Compound; Space group; Case; Method; Calculated smallest direct gap [eV]; expt.
low cristobalite (SiO2); -; +2% equibiaxial strain in (100), other strain components zero; HSE06@PBE; 7.346; unstrained SiO2 (P42/mnm): optical gap = 8.75 eV (single crystal, 290 K, optical absorption threshold)
ordered Ge0.2Si0.8; R3m; -; PBEsol; 1.218; -
TiO2; P3_221; under uniaxial strain of +1.6% in the [1-100] direction; GFN1-xTB (tight binding); 3.189; unstrained TiO2 (anatase, I41/amd): smallest direct gap = 3.5 eV
TaLa3O7; Cmmm; -; HSE06@PBE; 5.501; TaLa3O7 (orthorhombic weberite, Cmcm): band gap = 4.6 eV
GaAl3As4; Amm2; -2.4% biaxial strain in the (100) plane; PW91; 0.946; unstrained Ga0.25Al0.75As (alloy, F-43m): smallest direct gap = 2.42 eV (300 K, Schottky barrier photoresponse)
Cs6OCl4; R-3c; (0001) in-plane biaxial strain of +1%; HSE06@PBE; 3.303; -
NaBiSe2; R-3m; on the lattice of AgBiSe2; r2SCAN; 1.329; -
AlGaInAs3; P3m1; under uniaxial strain of +0.75% in the [11-20] direction; r2SCAN; 0.388; -